Computed values

## LaZrNbO6 in No. 163, at the lattice parameters of LaTiNbO6
PBEsol results
electron effective mass: 1.57 mₑ

## Ag2PbSiO4 in I-4, at 8 GPa
rMGGAC results
theoretical direct gap E_g,dir: 1.866 eV

## UH2O4 in Cmce, +1% biaxial strain in the (100) plane
r²SCAN results
ε_s: 9.4

## Zr3CoSi3 in No. 12
vdW-DF2 results
density of states N(E) averaged over approximately E_F ± 0.4 eV: 0.561 states/eV per atom

## C4H8I4Sn in No. 114
r²SCAN+D3(BJ) results
cell length a: 9.316 Å
lattice constant c: 7.310 Å
ρ_calc: 3.572 g/cm3
mean distance to the closest neighbouring atom: 1.400 Å
shortest center-to-vertex distance in the H coordination polyhedron: 1.086 Å
longest center-to-vertex distance in the H coordination polyhedron: 1.087 Å
experimental value: a = 9.402, c = 7.405 Å (298 K, diffraction)

## BaSrCa4P2As2 in No. 107
r²SCAN results
theoretical band gap: 2.05 eV

## Ta3Ni4 in No. 139
MACE-MPA-0 (machine-learned potential) results
remark: without LO-TO splitting
ω_max(Γ): 187 1/cm

## MoTaSnS6 in No. 8
rev-vdW-DF2 results
density of states N(E) averaged over approximately E_F ± 0.2 eV: 0.366 states/eV per atom

## CsKOsO4 in No. 82, at the lattice parameters of CsRbOsO4
LDA results
theoretical band gap: 1.21 eV

## Nb2MoGa2 in No. 127
r²SCAN results
mean atomic volume: 16.1 Å^3/atom

## Ba3Zn2Pb2Ge2 in No. 8
HSE06 results
formation enthalpy: -0.52 eV atom⁻¹

## Cs6OSe2 in P-3m1, at 1 GPa
HSE06 results
cell length a: 7.935 Å
lattice constant c: 6.123 Å
ρ_calc: 4.832 g/cm3
mean distance to the closest neighbouring atom: 2.995 Å
shortest center-to-vertex distance in the Cs coordination polyhedron: 2.810 Å
longest center-to-vertex distance in the Cs coordination polyhedron: 2.810 Å

## SbTeSe4 in No. 5
LDA results
remark: doubtful: it includes the strain energy of another functional's geometry
energy relative to the P2/m ordering: 1.304 meV atom⁻¹

## NiAg5 in No. 65
SevenNet-l3i5 (machine-learned potential) results
mean atomic volume: 17.0 Å^3/atom

## CoNiInSb in No. 51, (100) biaxial strain, ε = +1.5%
HSE06 results
remark: doubtful: the cells may be in different spin or electronic states, so their differences needn't come from the stated change
density of states N(E) averaged over approximately E_F ± 0.2 eV: 0.318 states/eV per atom
spin polarization around the Fermi energy: 6.40 %
largest on-site spin moment: 1.644 μ_B

## MgSnS2 in No. 129
PBEsol results
reflectance R at λ = 589 nm: 33.90 %
index of refraction at 589 nm: 3.491
index of refraction at 193 nm: 1.847
193 nm extinction coefficient: 2.037

## Ag2CuGeSe2Te2 in No. 1
PBEsol results
density of states N(E) averaged over approximately E_F ± 0.4 eV: 0.347 states/eV per atom

## ZnHg2S2Se in Cmc21
Stillinger-Weber (force field) results
remark: without LO-TO splitting
ω_max(Γ): 416 1/cm

## UAuCu4 in No. 216, ε = +2.4% along [001], all other strain components zero
HSE06 results
remark: not the ground state
net spin moment: 0.35 μ_B/atom

## LiMgBN2 in No. 119
HSEsol results
elastic stiffness c13: 71.09 GPa
elastic stiffness c33: 187.9 GPa
elastic stiffness c44: 11.66 GPa
Voigt-Reuss-Hill Poisson ratio ν_VRH: 0.365
polycrystalline longitudinal sound velocity: 8.194 km/s
v_t (polycrystal): 3.775 km/s

## SrBi2O4 in No. 12
DSH results
theoretical band gap: 4.93 eV

## MoCo5 in No. 65
HSE06 results
remark: doubtful: it relaxed to a cell whose proportions differ from the given one's by over 8%
mean atomic volume: 12.5 Å^3/atom

## LaPdCuCd in No. 160
HSE06 results
formation enthalpy: -0.53 eV atom⁻¹

## hafnium(IV) oxide (HfO2) in No. 205, at the lattice parameters of PtO2
GW (G₀W₀@PBEsol) results
theoretical direct gap E_g,dir: 6.568 eV
median optical transition energy: 11.74 eV
experimental value: unstrained HfO2 (phase not stated): smallest direct gap 5.9 eV

## Au2HgSiSSe3 in No. 8
HSE06 results
remark: doubtful: it relaxed to a cell whose proportions differ from the given one's by over 8%
theoretical band gap: 1.63 eV

## Zr3PtNiMnAl3 in P-6
PBEsol results
B_0: 153 GPa

## cubic perovskite silver tantalate, at the lattice parameters of KTaO3
PET-OMat-S (machine-learned potential) results
Hill shear modulus: 79.18 GPa
E_VRH: 208.1 GPa
elastic stiffness c11: 365.0 GPa
elastic stiffness c12: 97.02 GPa
elastic stiffness c44: 54.88 GPa
Voigt-Reuss-Hill Poisson ratio ν_VRH: 0.314

## SrAuGe2 in No. 63, (001) biaxial strain, ε = +2%
PBEsol results
mean atomic volume: 22.8 Å^3/atom

## Rb2K2Mg2SnSi in Amm2
r²SCAN results
directionally averaged hole effective mass (harmonic mean): 1.185 mₑ

## CoPdAu2In in No. 156, uniaxially strained by +1% along [0001]
HSE06 results
net spin moment: 0.00 μ_B/atom

## Pt3SSe2Te3 in No. 156
PET-MAD-S 1.6 (machine-learned potential) results
remark: doubtful: it includes the strain energy of another functional's geometry
formation enthalpy: -0.41 eV atom⁻¹

## TiCo3 in No. 221, at the lattice parameters of ZrCo3
LDA results
density of states N(E) averaged over approximately E_F ± 0.2 eV: 1.339 states/eV per atom
⟨v_F⟩: 2.238 10⁵ m/s
spin polarization around the Fermi energy: -67.09 %
largest on-site spin moment: 1.030 μ_B